{"compound": "BC2V3", "space_group": "C2/m", "method": "DFT-r2SCAN", "formation energy per atom [eV atom⁻¹]": -0.68}
{"compound": "CCu6F4O22Si8", "space_group": "P-1", "method": "r2SCAN+U+rVV10", "bulk elastic modulus [GPa]": 46}
{"compound": "O2Ti2Zr", "space_group": "Cmmm", "system": "(110) slab", "method": "DFT-r2SCAN", "surface energy σ [J m-2]": 2.20}
{"compound": "Rh2PdSi3", "space_group": "P-62m", "method": "DFT-r2SCAN", "magnetic moment [μ_B/atom]": 0.00}
{"compound": "CoCuNiS4Sn", "space_group": "P2_1", "method": "r2SCAN+rVV10", "formation energy per atom [eV atom⁻¹]": -0.43}
{"compound": "Mg2Fe2Se5", "space_group": "P2/c", "method": "r2SCAN+rVV10", "formation energy per atom [eV atom⁻¹]": -0.81}
{"compound": "LaO5ScSr2", "space_group": "C2/m", "method": "DFT-r2SCAN", "calculated energy gap [eV]": 3.58}
{"compound": "Si3S7", "space_group": "P-1", "method": "r2SCAN+rVV10", "calculated energy gap [eV]": 2.14}
{"compound": "C2Mo7", "space_group": "I4/mmm", "method": "DFT-r2SCAN", "magnetic moment [μ_B/atom]": 0.00}
{"compound": "Na4Ni5O10", "space_group": "P-1", "method": "DFT-HSE06", "magnetic moment [μ_B/atom]": 0.00}
{"compound": "Cu2RuO5", "space_group": "P2/m", "method": "DFT-r2SCAN", "formation energy per atom [eV atom⁻¹]": -0.82}
{"compound": "C2N2OSi4", "space_group": "Pnma", "method": "DFT-r2SCAN", "formation energy per atom [eV atom⁻¹]": -1.05}
{"compound": "Ba2FeMnO12Sr2TaW", "space_group": "R3", "system": "(0001) slab", "method": "DFT-r2SCAN", "surface energy σ [J m-2]": 1.09}
{"compound": "BeSe3Zn2", "space_group": "P3_1", "system": "substrate: Si(111)", "method": "r2SCAN+rVV10", "strain ε at the optimal simple lattice match with Si(111) [%]": 0.8, "epitaxial strain on silicon (111) at the optimal symmetry-conserving lattice match [%]": 0.8, "in-plane strain for the best simple symmetry-conserving match to the silicon (111) substrate [%]": 0.8, "MCIA on the silicon (111) substrate for mismatch up to 2% [Å²]": 38}
{"compound": "Au2CuSe4Ti", "space_group": "P-42m", "method": "r2SCAN+rVV10", "magnetic moment [μ_B/atom]": 0.00}
{"compound": "Hf2V5Ni3", "space_group": "Pmma", "method": "DFT-r2SCAN", "mean atomic volume [Å3/atom]": 14.1}
{"compound": "1T-MnO2", "space_group": "P-3m1", "method": "r2SCAN+U", "max. atomic moment [Bohr magnetons]": 2.71, "net magnetization [T]": 1.05, "ferromagnetic stabilization energy relative to the lowest competing magnetic order [meV per magnetic atom]": 0.6, "experiment": "MnO2 (P42/mnm): ordered moment = 2.34 μB (for Mn)"}
{"compound": "InNaSe2", "space_group": "R-3m", "method": "an optimally tuned hybrid with spin-orbit coupling", "calculated energy gap [eV]": 2.12}
{"compound": "Fe3GeIr8", "space_group": "P-62m", "method": "DFT-r2SCAN", "mean atomic volume [Å3/atom]": 13.8}
{"compound": "Ni2S2Te", "space_group": "P-3", "method": "r2SCAN+rVV10", "density [g/cm3]": 5.68, "energy above the lowest-energy combination of other phases [meV per atom]": 46, "cohesive energy [eV atom⁻¹]": 4.08, "D(E_F) [per eV per atom]": 0.43}
{"compound": "CuMn2O4", "space_group": "Imma", "method": "r2SCAN+U", "modulus of rigidity [GPa]": 59, "modulus of elasticity [GPa]": 159}
{"compound": "B3Cd4GdO10", "space_group": "Cm", "method": "DFT-r2SCAN", "max. atomic moment [Bohr magnetons]": 6.84, "net magnetization [T]": 0.00, "ferromagnetic stabilization energy relative to the lowest competing magnetic order [meV per magnetic atom]": -2}
{"compound": "Sr5P2O2", "space_group": "Pbcm", "method": "DFT-r2SCAN", "magnetic moment [μ_B/atom]": 0.00}
{"compound": "AlB4C4Li", "space_group": "P6_3mc", "method": "the RPA on the rivals' mixture (on r2SCAN's orbitals)", "RPA energy relative to competing phases [meV per atom]": 44}
{"compound": "As2GeS5", "space_group": "P6_3/mmc", "method": "r2SCAN+rVV10", "magnetic moment [μ_B/atom]": 0.00}
{"compound": "Ba5Li2O15TeW2", "space_group": "P6_3mc", "method": "r2SCAN+U", "mean atomic volume [Å3/atom]": 13.8}
{"compound": "AlSiTe3", "space_group": "P-31m", "method": "r2SCAN+rVV10", "magnetic moment [μ_B/atom]": 0.00}
{"compound": "Bi4O7", "space_group": "P-1", "method": "DFT-r2SCAN", "modulus of rigidity [GPa]": 41, "modulus of elasticity [GPa]": 105}
{"compound": "Fe4GaMnO24Sc2Y8", "space_group": "I4_1", "method": "DFT-r2SCAN", "modulus of rigidity [GPa]": 65, "modulus of elasticity [GPa]": 170}
{"compound": "NiSO3·5H2O", "space_group": "P1", "method": "r2SCAN+rVV10", "bulk elastic modulus [GPa]": 43}
{"compound": "Al2GaMnTi4", "space_group": "Pmmm", "method": "DFT-r2SCAN", "modulus of rigidity [GPa]": 56, "modulus of elasticity [GPa]": 144}
{"compound": "CuAlCrO4", "space_group": "C2/c", "method": "r2SCAN+U", "spin-spiral energy gain over the lowest collinear state [meV per magnetic atom]": 0.0, "twist rate of the spin spiral [° per nm]": 0, "angular deviation δθ from collinearity for the nearest twisted spin pair in the magnetic spiral [degrees]": 0.00, "fraction of the spin-twist energy cost canceled by competing exchange interactions [%]": 60}